DFT results

tetragonal palladium(II) oxide; r2SCAN, with independent particles; k (film, λ = 248 nm) 0.81; 248 nm refractive index (RI) of the film 2.27
orthorhombic CsRbGa2O4 in #61, temperature: 300, mass of: Cs, mass: 85.5; Boltzmann equation in r2SCAN+rVV10, with Cs's mass set to 85.5; κl,avg (300 K, BTE, r2SCAN, mass of one element modified) 1.50 W/(m K); κ_lat (avg., isotopically pure, 300 K, r2SCAN-BTE, mass of one element modified) 1.51 W/(m K); mean phonon Γ/ω at room temperature (r2SCAN BTE, atomic mass of one species altered) 4.35 %; relative coherence contribution to the lattice thermal conductivity at room temperature (BTE, r2SCAN, one element's mass changed) 43.05 %; four-phonon scattering fraction for heat-carrying modes at room temperature from the Boltzmann transport equation with r2SCAN and an altered atomic mass for one element 17.8 %; phonon MFP at 50% κL accumulation at room temperature from the r2SCAN BTE with the atomic mass of one element modified 16.3 nm
BiCuTe2 in Pnma; HSE06+D3; computed bandgap 0.79 eV
tetragonal Be4Sb2SiTe3 in #119, temperature: 300; DFT-r2SCAN; κph ∥ c (300 K, BTE, r2SCAN) 33.85 W/(m K); lattice thermal conductivity enhancement on isotopic purification at room temperature (r2SCAN) 43.3 %
AlB2-type hafnium diboride in #191, start: PBEsol; G0W0 from PBEsol (remark: a lower bound); τh at 2 eV (G₀W₀, PBEsol starting point) 32.9 fs; hot-hole inelastic scattering length at 2 eV by G0W0 starting from PBEsol 23.5 nm
monoclinic ZnNiP2O7 in #14; r2SCAN+U; bulk modulus K 131 GPa
LiSm3SiTe3S4 in P63, carriers: holes, per-atom: 0.1; DFT-r2SCAN; SC transition temperature (r2SCAN, hole-doped, 0.1 h⁺/atom) 1.9 K; Tc (anisotropic, r2SCAN, 0.1 holes/atom) 1.8 K; e-ph coupling parameter for 0.1 doped holes per atom using the r²SCAN functional 0.55; ω_log (r2SCAN, 0.1 holes/atom) 10.4 meV
Ba2PbGe2 in P4/mbm; DFT-r2SCAN; crystallographic density Dx 6.40 g/cc; energy above the convex hull of competing phases 87 meV atom⁻¹; cohesive energy Ec 3.54 eV atom⁻¹; DOS at EF 0.64 per eV per atom
orthorhombic La12Ni5Bi in #71; Meep, on r2SCAN; dense-line contrast of the mask 94.1 %; mask ΔBF between two pitches 17.5 nm
cubic RhSbTe in #198, temperature: 600, bands: hse06, carriers: electrons, doping: 19; strained cells' stresses (r2SCAN); longitudinal elastic modulus (AMSET input) 210 GPa
BaPt2P in I41/amd; r2SCAN+rVV10; crystallographic density Dx 8.96 g/cc; energy above the convex hull of competing phases 18 meV atom⁻¹; cohesive energy Ec 5.47 eV atom⁻¹; DOS at EF 0.30 per eV per atom
monoclinic LiGaGe2N4 in #7, (010) surface plane; DFT-r2SCAN; ionisation energy 5.28 eV
brannerite-type magnesium metavanadate in #12; DFT-r2SCAN; cell volume per atom 11.2 A^3/atom; vs measured: volume = 11.28 Å³/atom (diffraction)
Pa3Tc2RhSn3 in P-62m; DFT-r2SCAN; bulk modulus K 151 GPa
rhombohedral CdSn12Te10S3 in #146, temperature: 300, bands: hse06, carriers: holes, doping: 19; strained cells' stresses (r2SCAN); longitudinal elastic modulus (AMSET input) 47 GPa
Cs4OAt2 in Pbam; r2SCAN+rVV10; net spin moment 0.00 μB/atom
orthorhombic Pb2ThZrO6 in #51; DFT-HSE06; cell volume per atom 16.4 A^3/atom
Heusler LiAg2Sn; G0W0 from r2SCAN; inelastic lifetime τ of 2 eV electrons in the G0W0 approximation 29.4 fs; G0W0 electron inelastic mean free path at 2 eV 24.0 nm; G0W0 electron inelastic mean free path at 5 eV 4.1 nm; quasihole lifetime at 2 eV from one-shot GW 8.8 fs; hole λ_inel (2 eV, G₀W₀) 8.0 nm
orthorhombic TlNbO2Cl2 in #38; r2SCAN+rVV10; shear modulus 20 GPa; Young's modulus 54 GPa
orthorhombic BaMn2O3 in #71; r2SCAN+U; average linear thermal expansivity at room temperature from a full QHA calculation with r2SCAN+U 13.0 10⁻⁶/K; fraction of the positive contribution to thermal expansion canceled by modes with negative Grüneisen parameters at room temperature (r2SCAN+U) 0.00 %
tetragonal TiGe2O6 in #136, temperature: 300, grain: 20, mass of: Ge, mass: 47.9; Boltzmann equation in the hybrid HSE06, with Ge's mass set to 47.9; direction-averaged κL (20 nm grains, 300 K, HSE06 phonon BTE, one element's mass modified) 8.06 W/(m K)
trigonal KBaCu2Sb2 in #164, (10-13) surface plane; r2SCAN+rVV10; surface formation energy 0.67 J/m2
rhombohedral indium(III) sulfide (In2S3) in #166; DFT-r2SCAN; cell volume per atom 23.4 A^3/atom; vs measured: In2S3 (R-3c): volume = 21.83 Å³/atom (diffraction)
monoclinic FeCoGe2 in #4, (011) surface plane; DFT-r2SCAN; surface formation energy 1.21 J/m2